With SevenNet-0 (machine-learned potential), we obtain for KNaNbCl2Br4 (No. 12) (periodic 2/2 multilayer) a formation energy of -1.5 eV per atom.
With MS-PBEl, we obtain for ordered Hf0.5Zr0.5Te0.5Se0.5 (No. 6) (periodic 2/2 multilayer) (remark: doubtful: it includes the strain energy of another functional's geometry) a formation energy of -0.9 eV per atom.
Calculations on ScTiAu2 (No. 10) (periodic 2/2 multilayer) with r2SCAN yield a formation energy of -0.7 eV per atom.
Calculations on ordered HfTa0.5Nb0.5Cr4 (No. 115) (periodic 1/1 multilayer) with TM (remark: doubtful: it includes the strain energy of another functional's geometry) yield a formation energy of -0.1 eV per atom.
With N12, we obtain for Mo4IrRhCo2 (No. 123) (periodic 1/1 multilayer) a formation energy of -0.1 eV per atom.
Calculations on NbVSe4 (No. 160) (periodic 1/1 multilayer) with rev-vdW-DF2 yield a formation energy of -0.8 eV per atom.
With PET-OMat-S (machine-learned potential), we obtain for TiCuAu (No. 191) (periodic 2/2 multilayer) a formation energy of -0.2 eV per atom.
With MS0, we obtain for RuPtCoNi2Al3 (No. 160) (periodic 1/1 multilayer) (remark: doubtful: it includes the strain energy of another functional's geometry) a formation energy of -0.7 eV per atom.
Calculations on GaVO4 (No. 13) with HSE06 yield a formation energy of -2.2 eV per atom.
Calculations on ordered Sr0.5Ca0.5AgAs0.5P0.5 (No. 156) (periodic 1/1 multilayer) with PBEsol yield a formation energy of -0.8 eV per atom.
Calculations on RhPt2 (I4/mmm) with PET-OMat-S (machine-learned potential) yield a formation energy of 0.0 eV per atom.
With LDA, we obtain for CaCdSi2O6 (No. 123) (periodic 1/1 multilayer) (remark: doubtful: it includes the strain energy of another functional's geometry) a formation energy of -2.7 eV per atom.
Calculations on MnFeNi4Si2 (No. 123) with r2SCAN (remark: doubtful) yield a formation energy of -0.4 eV per atom.
Experimentally, PtMg3 (P63cm) has a formation enthalpy of -215.6 kJ/mol (powder, 298 K, solution calorimetry). Calculations on PtMg3 (No. 221) with PET-OMat-S (machine-learned potential) yield a formation energy of -0.5 eV per atom.
Calculations on ordered PbSnTe0.5S0.5Se (No. 8) (periodic 1/1 multilayer) with rev-vdW-DF2 yield a formation energy of -0.5 eV per atom.
As measured, ZnTiO3 (R-3) has a formation enthalpy of -309.1 kcal/mol, or -2.681 eV/atom (298 K). With PBEsol, we obtain for LiNbO3-type ZnTiO3 a formation energy of -2.4 eV per atom.
With PBEsol, we obtain for Sc2Al (No. 194) a formation energy of -0.4 eV per atom.
Calculations on USbAsO6 (No. 12) (periodic 2/2 multilayer) with rVV10 yield a formation energy of -2.2 eV per atom.
Calculations on FeNiZn4CdAg (Pmmm) (1 + 1 superlattice) with SOGGA (remark: doubtful: it includes the strain energy of another functional's geometry) yield a formation energy of 0.0 eV per atom.
With r2SCAN, we obtain for ordered SrSi0.5Ge0.5O3 (No. 51) (periodic 2/2 multilayer) a formation energy of -2.7 eV per atom.
With MS-PBEl, we obtain for TiNbBi (P4/nmm) (remark: doubtful: it includes the strain energy of another functional's geometry) a formation energy of -0.1 eV per atom.
With PBEsol, we obtain for ScTi2Co (No. 11) a formation energy of -0.2 eV per atom.
With PBEsol+D3, we obtain for Rb2CuAuC4 (No. 123) (periodic 2/2 multilayer) a formation energy of 0.5 eV per atom.
With LDA, we obtain for a 2D form of Ni3GaTe2 (remark: doubtful: it includes the strain energy of another functional's geometry) a formation energy of -0.3 eV per atom.